Formula & Symmetry & System & Method & Remark & Result & experiment \\
\hline
Ga$_2$AlP$_2$As & P3m1, #156 & - & GGA-PBE & without LO-TO splitting & highest zone-center phonon frequency 411 cm⁻¹ & - \\
Na$_2$Ca$_2$SbAs & Pmm2, #25 & - & MACE-MPA-0 (machine-learned potential) & doubtful: it relaxed to a cell whose proportions differ from the given one's by over 8% & lowest optical phonon at the zone centre (negative if imaginary) -43.68 cm⁻¹ & - \\
ordered Sn$_{0.75}$Ge$_{0.25}$O$_2$ & Immm, #71 & biaxially strained by +1.5% in the (100) plane, cell otherwise fixed & vdW-DF-C09 & - & mean electron effective mass 0.15 electron masses & - \\
Mg$_6$CdZnO$_8$ & C2/m, #12 & - & revPBE & - & theoretical smallest direct gap 2.683 eV & - \\
CdPbTe$_2$ & P3m1, #156 & - & GGA-PBEsol & - & volume 39.5 Å³ per atom & - \\
Mg3CTe & Pm-3m & -2.4% biaxial strain in the (001) plane & r²SCAN & - & energy relative to the unstrained cell 10.03 meV/atom; mean in-plane stress, positive in tension -3.991 GPa & - \\
Cd7HgSe8 & P3m1 & - & Stillinger-Weber (force field) & - & volume 27.7 Å³ per atom & - \\
AgCu$_2$Sn & Amm2, #38 & biaxially strained by +1.5% in the (100) plane, cell otherwise fixed & optB88-vdW & - & density of states within about 0.2 eV of the Fermi level 0.282 states/eV per atom; energy relative to the unstrained cell 4.443 meV/atom; mean in-plane stress, positive in tension 2.702 GPa & - \\
MoCrAl & I4mm, #107 & - & optB88-vdW & - & theoretical band gap 0.00 eV & - \\
ThCr2Si2-type SrCo$_2$P$_2$ & - & - & GGA-PBE & - & net magnetic moment 0.16 μB per atom & - \\
β-GaAlO$_3$ & - & biaxially strained by +3.6% in the (010) plane, cell otherwise fixed & GGA-PBE & without LO-TO splitting & highest zone-center phonon frequency 718 cm⁻¹ & - \\
Pt4Mn3Al & Im-3m & - & GGA-PBE & not the ground state & net magnetic moment 1.62 μB per atom & - \\
Pb$_2$ZrTiO$_6$ (lead zirconate titanate 50/50) & P4mm, #99 & ε = -3% along [110], all other strain components zero & GGA-PBEsol & - & lowest optical phonon at the zone centre (negative if imaginary) 38.75 cm⁻¹; mean electronic relative permittivity 6.841; long-wavelength refractive index (mean over directions) 2.616 & PbZr0.5Ti0.5O3 (alloy, P4mm): refractive index 2.54 (film, ellipsometry at 633 nm); PbZr0.5Ti0.5O3 (perovskite, P4mm): electronic permittivity 5.64 (film, spectroscopic ellipsometry) \\
Co2FeCd & P4/mmm & - & GGA-PBE & - & density 8.903 g/cm³; mean distance to the nearest neighbour 2.522 Å; lattice constant a 2.900 Å; lattice constant c 6.345 Å; mean distance from the Cd site to its 8 nearest neighbours 2.759 Å & - \\
NaYZr$_2$O$_6$ & Amm2, #38 & initial space group Cm & GGA-PBE & - & volume 14.3 Å³ per atom & - \\
Cu2TiPd & P4/mmm & - & GGA-PBE & - & density of states within about 0.2 eV of the Fermi level 1.353 states/eV per atom; mean Fermi velocity 1.946 10⁵ m/s; spin polarisation near the Fermi level 32.70 %; largest spin moment on one atom 0.792 μB & - \\